Calculated properties

Q: What does HSE06@PBE give for 2H-stannic sulfide?
A: The calculated E_g^dir is 2.571 eV.
As measured, SnS2 (P-3m1) has a smallest direct gap of 2.88 eV (CdI2 type, single crystal, forbidden direct transitions, optical absorption).

Task: estimate the HSE06+D3(BJ) result for the (100) surface of ThGeO4 (space group I41/amd) (10.9 Å film).
Answer: calculated E_g^dir 5.405 eV

Task: estimate the r2SCAN+D3(BJ) result for a sheet of AuBr (space group P42/ncm) (3 layers).
Answer: calculated E_g^dir 1.962 eV

Q: What does PBE0@PBE give for a sheet of γ-GaSe (space group R3m) (2 layers)?
A: The calculated E_g^dir is 2.897 eV.
Experiment gives GaSe (R3m) a band gap of 3.5 eV (film, doped, 1 layer, 77 K, Scanning tunnelling spectroscopy).

Q: What does DFT (PBE) give for the (001) face of cotunnite-type barium diiodide (16.3 Å film)?
A: The calculated E_g^dir is 3.703 eV.

Q: What does HSE06@PBE give for the (11-20) surface of K2PtC2 (space group P-3m1) (5.1 Å film)?
A: The calculated E_g^dir is 1.762 eV.

Q: What does HSE06@PBE give for InGaSe2 (space group P-3m1)?
A: The calculated E_g^dir is 1.095 eV.

Task: estimate the HSE06@PBE result for the (110) face of zinc-blende tin monocarbide (3.6 Å film, hydrogen-capped).
Answer: calculated E_g^dir 4.149 eV

Task: estimate the DFT (PBE) result for the (100) face of theta-aluminum(III) oxide (space group C2/m) (11.6 Å film).
Answer: calculated E_g^dir 4.423 eV
In the lab, bulk Al2O3 (R-3c) shows a band gap of 8.8 eV.

Q: What does r2SCAN+D3(BJ) give for the (010) face of sinoite (disilicon dinitride oxide) (5.5 Å film)?
A: The calculated E_g^dir is 3.314 eV.

Task: estimate the optB88-vdW result for BiSbSTe2 (space group R3m).
Answer: calculated E_g^dir 0.545 eV

Q: What does r2SCAN+rVV10 give for a (001) slab of AgCl (silver monochloride) (about 11 Å thick, with Na for the outermost Ag)?
A: The calculated E_g^dir is 3.715 eV.

Q: What does HSE06@PBE give for Zn2SSe (space group R3m)?
A: The calculated E_g^dir is 2.579 eV.

Task: estimate the optB88-vdW result for CdSnO3 (cadmium metastannate) (space group C2/m).
Answer: calculated E_g^dir 0.491 eV
In experiments on CdSnO3 (Pnma), the band gap is 3.0 eV (powder).

Q: What does HSE06 hybrid DFT give for a (001) slab of Cu2S (dicopper sulfide) (about 8 Å thick, with Li for the outermost Cu)?
A: The calculated E_g^dir is 1.588 eV.

Task: estimate the DFT (PBE) result for the (100) surface of LiBGeO4 (space group I-4) (4.6 Å film).
Answer: calculated E_g^dir 3.787 eV

Task: estimate the HSE06@PBE result for a two-dimensional (2D) nanosheet of LiOH (anhydrous lithium hydroxide) (space group P4/nmm) (1 layer).
Answer: calculated E_g^dir 5.618 eV

Task: estimate the DFT (PBEsol) result for the (11-20) surface of InGaNAs (space group R3m) (3.6 Å film).
Answer: calculated E_g^dir 1.546 eV

Q: What does r2SCAN+D4 give for the (010) face of Ga3AlN4 (space group C2/m) (7.5 Å film) (remark: doubtful: the gap is so narrow that the bands may be crossed or inverted)?
A: The calculated E_g^dir is 0.073 eV.
Experimentally, Ga3AlN4 (alloy, P63mc) has a band gap of 3.95 eV (film, 106 nm, 300 K, spectroscopic ellipsometry).

Q: What does HSE06@PBE give for the (001) surface of Li4NH (space group I41/a) (9.8 Å film)?
A: The calculated E_g^dir is 2.103 eV.

Q: What does HSE06@PBE give for the (11-20) surface of GaAl2P3 (space group P3m1) (3.9 Å film)?
A: The calculated E_g^dir is 3.032 eV.

Task: estimate the GLLB-SC result for PbBrI (space group P3m1).
Answer: calculated E_g^dir 4.085 eV

Task: estimate the HSE06 hybrid DFT result for LiCuHf2Se5 (space group Cmcm).
Answer: calculated E_g^dir 1.094 eV

Q: What does HSE06@PBE give for the (110) face of thortveitite-type magnesium diarsenate (15.3 Å film)?
A: The calculated E_g^dir is 5.426 eV.